First-principles data

1. InAsTe3 in No. 62: HSE06 calculated smallest valence-to-conduction band separation at the same k-point 0.91 eV
2. Sr3OTe2 in No. 15: r2SCAN ε_∞ (r2SCAN) 4.80
3. CdHgMg2S4 in No. 82: r2SCAN+rVV10 ρ 4.27 g cm⁻³, E_hull (compound itself excluded from the hull) 42 meV/atom, cohesive energy (E_coh) 3.32 eV atom⁻¹
4. Cu3IrLa2 in No. 59: r2SCAN average formation energy E_f for a vacancy set 1.28 eV
5. CuSbF6 in No. 225: HSE06 cell volume per atom 17.6 Å³/atom
6. Y2SiTe in No. 141: r2SCAN elongation of the equilibrium crystal shape 1.16, flatness of the Wulff polyhedron 1, largest {hkl} Wulff area fraction 49 %, average surface energy of the equilibrium crystal shape 0.64 J/m^2, E_form (5 nm NP) -1.093 eV atom⁻¹, equilibrium crystal shape (ECS) sphericity Ψ 0.86
7. Cu2ZrIn in Fm-3m: r2SCAN enthalpy of formation -0.28 eV atom⁻¹
8. ZnBe2Rh2 in No. 127: r2SCAN enthalpy of formation -0.61 eV atom⁻¹
9. Ba4CaPdSi8B4O28 in Fmm2, (100) surface: r2SCAN surface energy per unit area 1.04 J/m^2
10. alpha-MoMnO4, neutral V_{Mn}, Mn-rich: r2SCAN+U ΔE_f 4.99 eV
11. BaAu in Pnma, (001) surface: r2SCAN surface energy per unit area 0.47 J/m^2
12. Sc3Ge4 in No. 63: r2SCAN elongation of the equilibrium crystal shape 1.02, flatness of the Wulff polyhedron 1.005, largest {hkl} Wulff area fraction 23 %, average surface energy of the equilibrium crystal shape 1.05 J/m^2, E_form (5 nm NP) -0.584 eV atom⁻¹, equilibrium crystal shape (ECS) sphericity Ψ 0.95
13. P-AlTi3C, (100) surface: the study of adsorption in HSE06 (starting from r2SCAN's structures) E_ads(Cl) from HSE06 -2.368 eV
14. CuGeSiP3 in Cm, (010) surface: RPBE (remark: on (010), C next to P, O to Si) DFT-RPBE CO2 dissociation barrier starting from the gas-phase molecule 0.762 eV, final-state energy E_FS for CO2 dissociation (adjacent fragments, RPBE) 0.75 eV, RPBE transition-state energy for CO2 dissociation 0.76 eV
15. Mg3SbN in No. 221: the study of doping limits (r2SCAN, against HSE06's band edges) n-type Fermi-level limit below E_C -0.42 eV, p-type Fermi-level pinning energy above the valence-band maximum -0.32 eV, larger of the doping-limit offsets E_C − E_lim(n) and E_lim(p) − E_V -0.32 eV
16. Al5AgO8 in No. 216: r2SCAN+rVV10 cell volume per atom 9.8 Å³/atom
17. VHfSi in No. 62: r2SCAN ρ 9.01 g cm⁻³, E_hull (compound itself excluded from the hull) 21 meV/atom, cohesive energy (E_coh) 6.02 eV atom⁻¹, total DOS at the Fermi energy 0.56 per eV per atom
18. delafossite TaCuN2: r2SCAN+rVV10 electron effective mass for density of states calculations 1.45 m_e, density of states effective mass of holes m_dh 0.63 m_e, minimum interband spacing to the next-higher band over near-edge electron states 2.48 eV, m*_e along the lightest axis 0.37 m_e, electron effective mass in the heaviest direction 0.47 m_e, energy separation between the CBM and the opposite-spin conduction band edge 0.00 eV
19. SrIn2O4 in Pnma, Sr vacancy: the study of a defect (r2SCAN, against HSE06's band edges, with one trapped carrier's self-interaction removed) defect formation enthalpy at mid-gap E_F under the growth conditions most favourable to the defect 1.97 eV
20. Sc3N2 in No. 166, (01-18) surface: r2SCAN electron work function 2.58 eV
21. Mg5NbRh6 in P-3m1, (10-11) surface: r2SCAN surface energy per unit area 1.94 J/m^2
22. Tl2CdTe2 in C2/c, no spin: r2SCAN cell volume per atom 35.9 Å³/atom
23. AgCu7Sb8F48 in Fm-3m: r2SCAN bulk modulus K 54 GPa
24. CaB2O4 in No. 14: r2SCAN cell volume per atom 9.0 Å³/atom [experimental value: CaB2O4 (Pccn): volume 10.35 Å³/atom (diffraction)]
25. LaPdO3 in Pnma, (100) surface: r2SCAN ionization potential (IP) 5.39 eV
26. NiNd2BaO5 in No. 71: a search for hops corrected in HSE06 (with a learned potential, which alone relaxed some or all structures) HSE06 migration barrier of interstitial Cu along the lowest-energy path 1.843 eV
27. TiRhZn in P-3m1, (0001) surface: r2SCAN electron work function 4.56 eV
28. KLiSmTaO5 in P4/nmm: HSE06 (remark: 4f levels left out) calculated smallest valence-to-conduction band separation at the same k-point 4.84 eV
29. GeC6P2H18Cl4 in P21/c, (102) surface: r2SCAN+rVV10 surface energy per unit area 0.16 J/m^2
30. Cd2PdLa in No. 63, neutral V_{La}: r2SCAN net magnetic moment of the vacancy supercell relative to the pristine supercell 0.00 Bohr magnetons
31. InScS3 in No. 141: HSE06 calculated bandgap energy 2.42 eV
32. Ti3Zr12CuPb16O48 in No. 1: HSE06 calculated bandgap energy 0.00 eV